Calculated properties

CoNiSi₄ (P4/mmm), -3% isotropic strain within the (001) plane | PBEsol | lattice constant a 3.662 Å | lattice constant c 5.532 Å | density 5.147 g/cm³ | mean distance to the nearest neighbour 2.284 Å | shortest distance from Ni to its first shell of neighbours 2.311 Å | longest distance from Ni to its first shell of neighbours 2.311 Å
Si₅Ge₃ (P-43m) | r²SCANh | calculated smallest direct gap 1.141 eV
Ge₂N₂O (Cmc2₁), under uniaxial strain of -1.5% in the [001] direction | PBEsol | volume 13.8 Å³/atom; vs measured: unstrained Ge2N2O (Cmc21): volume 13.68 Å³/atom (diffraction)
silicon diselenide (SiSe₂) (Pa-3), at the lattice parameters of SiS₂ | PBE | density of states within about 0.4 eV of the Fermi level 0.255 states/eV per atom
Cs₂Na₂Sb₂O₅ (Cm), -1% isotropic strain within the (010) plane | PBE | energy relative to the unstrained cell 0.752 meV/atom | mean in-plane stress, positive in tension -0.351 GPa
Y₂PF₃ (Cmmm), at 4 gigapascals | r2SCAN (remark: doubtful: two programs disagree under PBEsol) | lowest optical phonon at the zone centre (negative if imaginary) -75.79 cm⁻¹
TiReTe4 (P-6m2), at 4 GPa | rev-vdW-DF2 | lattice constant a 3.599 Å | lattice constant c 12.94 Å | density 8.518 g/cm³ | mean distance to the nearest neighbour 2.716 Å
GeSi₃C₃Sn (Cm), uniaxially strained by +3% along [100], zero transverse strain | PET-MAD-S 1.6+D3(BJ) (machine-learned potential) | energy relative to the unstrained cell 11.00 meV/atom | uniaxial stress, positive in tension 8.335 GPa
Sc3LaO6 (R3) | PBE | elastic constant C33 194.4 GPa | elastic constant C44 64.31 GPa | Poisson's ratio (Hill average) 0.301 | longitudinal speed of sound in a polycrystal 7.068 km/s | transverse speed of sound in a polycrystal 3.772 km/s | elastic Debye temperature 533.6 K
galena (PbS) (Fm-3m) | PBEsol | shear modulus (Hill average) 33.82 GPa | Young's modulus (Hill average) 85.35 GPa | elastic constant C11 150.5 GPa | elastic constant C12 14.31 GPa | elastic constant C44 20.30 GPa; vs measured: shear modulus 31.9 GPa (galena, 298 K, isotropic average), Young's modulus 70.2 GPa (300 K, from measured sound speeds, ultrasonic pulse-echo), C11 127 GPa (rock salt, 300 K), C12 29.8 GPa (300 K), C44 24.8 GPa (300 K)
GeSiO₄ (C222₁), at the lattice parameters of SnSiO₄ | r2SCAN | mean electron effective mass 0.53 m_e
MoW₃ (Fm-3m), +1% isotropic strain within the (001) plane | PBEsol | density 17.05 g/cm³ | mean distance to the nearest neighbour 2.736 Å | shortest distance from Mo to its first shell of neighbours 2.736 Å | longest distance from Mo to its first shell of neighbours 2.736 Å | strain normal to the (001) plane -0.766 %
Li4Fe2O5 (C2/c) | r2SCAN | largest spin moment on one atom 3.930 μB
In₂GaP₃ (P3m1) | MACE-MPA-0 (machine-learned potential) | volume 24.8 Å³/atom
magnesium oxide (MgO) (P4₂/mnm) | r2SCAN | density 2.711 g/cm³ | mean distance to the nearest neighbour 1.951 Å | lattice constant a 5.498 Å | lattice constant c 3.267 Å | mean distance from the Mg site to its 4 nearest neighbours 1.973 Å; vs measured: MgO (periclase, Fm-3m): density 3.6 g/cm³ (298 K)
BN (F-43m), -2.4% uniaxial strain along [110] | GW (G0W0@PBE) | calculated smallest direct gap 10.56 eV; vs measured: BN (hexagonal layered, P63/mmc): smallest direct gap 6.36 eV (film, 300 K, photocurrent excitation spectroscopy)